compound & space group & experimental value & functional & result \\
\hline
Cs2AgBiCl6 double perovskite & Fm-3m & C11 42.8 GPa (single crystal, 293 K, Brillouin light scattering), C12 21.2 GPa (single crystal, 293 K, Brillouin light scattering) & r2SCAN+rVV10 & effective isotropic shear modulus μ 11.8 GPa; effective isotropic Young modulus Y 31.5 GPa; aggregate Poisson's ratio 0.333; C11 54.1 GPa; C12 20.2 GPa; C13 20.2 GPa \\
B2 TmCd & - & - & rVV10 & effective isotropic shear modulus μ 27.0 GPa; effective isotropic Young modulus Y 70.8 GPa; aggregate Poisson's ratio 0.311; C11 79.2 GPa; C12 53.8 GPa; C13 53.8 GPa \\
CsCl-type NH$_{4}$Cl & P$\bar{4}$3m, cubic & - & HSEsol & effective isotropic shear modulus μ 14.8 GPa; effective isotropic Young modulus Y 37.6 GPa; aggregate Poisson's ratio 0.272; C11 48.9 GPa; C12 16.8 GPa; C13 16.8 GPa \\
chalcopyrite ZnGeAs$_{2}$ & I$\bar{4}$2d, tetragonal & - & revTPSS & effective isotropic shear modulus μ 38.9 GPa; effective isotropic Young modulus Y 97.3 GPa; aggregate Poisson's ratio 0.250; C11 100 GPa; C12 46.5 GPa; C13 47.6 GPa \\
MgIn$_{2}$S$_{4}$ & Imma, orthorhombic & - & r2SCANh & effective isotropic shear modulus μ 30.2 GPa; effective isotropic Young modulus Y 80.2 GPa; aggregate Poisson's ratio 0.327 \\
C49 ZrSi$_{2}$ & - & Young's modulus 268 GPa (293 K), Poisson's ratio 0.22 & PBE+D3 & effective isotropic shear modulus μ 106 GPa; effective isotropic Young modulus Y 252 GPa; aggregate Poisson's ratio 0.193; C11 254 GPa; C12 83.8 GPa; C13 98.6 GPa \\
Nb$_{2}$SnC MAX phase & P6$_{3}$/mmc, hexagonal & Young's modulus 216 GPa & rVV10 & effective isotropic shear modulus μ 76.8 GPa; effective isotropic Young modulus Y 198 GPa; aggregate Poisson's ratio 0.287; C11 241 GPa; C12 92.9 GPa; C13 121 GPa \\
layered LiCoO2 & R-3m & shear modulus 80 GPa (pulse-echo ultrasound), Young's modulus 191 GPa (nanoindentation), Poisson's ratio 0.24 (pulse-echo ultrasound) & optB86b-vdW & effective isotropic shear modulus μ 92.9 GPa; effective isotropic Young modulus Y 232 GPa; aggregate Poisson's ratio 0.251; C11 361 GPa; C12 106 GPa; C13 71.3 GPa \\
body-centered cubic Mo & - & shear modulus 121 GPa (bcc), Young's modulus 320 GPa (bcc), Poisson's ratio 0.307, C11 463.7 GPa (bcc, 298 K), C12 176 GPa (bcc) & HSE06+D3 & effective isotropic shear modulus μ 160 GPa; effective isotropic Young modulus Y 410 GPa; aggregate Poisson's ratio 0.282; C11 588 GPa; C12 176 GPa; C13 176 GPa \\
CoPt$_{3}$ & Pm$\bar{3}$m, cubic & C11 297 GPa (L12 ordered (Cu3Au type), single crystal, 300 K, inelastic neutron scattering) & HSE06 & effective isotropic shear modulus μ 89.3 GPa; effective isotropic Young modulus Y 237 GPa; aggregate Poisson's ratio 0.326; C11 307 GPa; C12 188 GPa; C13 188 GPa \\
NaLiHSiB3O8 & P21/c & - & AM05 & effective isotropic shear modulus μ 34.8 GPa; effective isotropic Young modulus Y 85.1 GPa; aggregate Poisson's ratio 0.222; C11 112 GPa; C12 22.2 GPa; C13 8.2 GPa \\
K2SO4 & Pnma & shear modulus 17.4 GPa, Young's modulus 44.1 GPa, Poisson's ratio 0.27 & r2SCAN+rVV10 & effective isotropic shear modulus μ 21.5 GPa; effective isotropic Young modulus Y 54.4 GPa; aggregate Poisson's ratio 0.266; C11 72.2 GPa; C12 26.0 GPa; C13 24.6 GPa \\
ulexite (NaCaB$_{5}$O$_{6}$(OH)$_{6}$·5H$_{2}$O) & - & - & BEEF-vdW & effective isotropic shear modulus μ 12.7 GPa; effective isotropic Young modulus Y 32.9 GPa; aggregate Poisson's ratio 0.291; C11 59.5 GPa; C12 11.1 GPa; C13 11.4 GPa \\
RuB2-type OsB$_{2}$ & - & Young's modulus 410 GPa & vdW-DF-cx & effective isotropic shear modulus μ 165 GPa; effective isotropic Young modulus Y 423 GPa; aggregate Poisson's ratio 0.280; C11 551 GPa; C12 183 GPa; C13 129 GPa \\
YbP & Fm-3m & C11 270.3 GPa (NaCl structure, single crystal, Brillouin scattering), C12 150.4 GPa (NaCl structure, single crystal, Brillouin scattering) & rev-vdW-DF2 & effective isotropic shear modulus μ 41.7 GPa; effective isotropic Young modulus Y 104 GPa; aggregate Poisson's ratio 0.252; C11 181 GPa; C12 15.0 GPa; C13 15.0 GPa \\
AlB2-type VB$_{2}$ & P6/mmm, hexagonal & Young's modulus 510 GPa & revPBE & effective isotropic shear modulus μ 235 GPa; effective isotropic Young modulus Y 549 GPa; aggregate Poisson's ratio 0.168; C11 665 GPa; C12 116 GPa; C13 119 GPa \\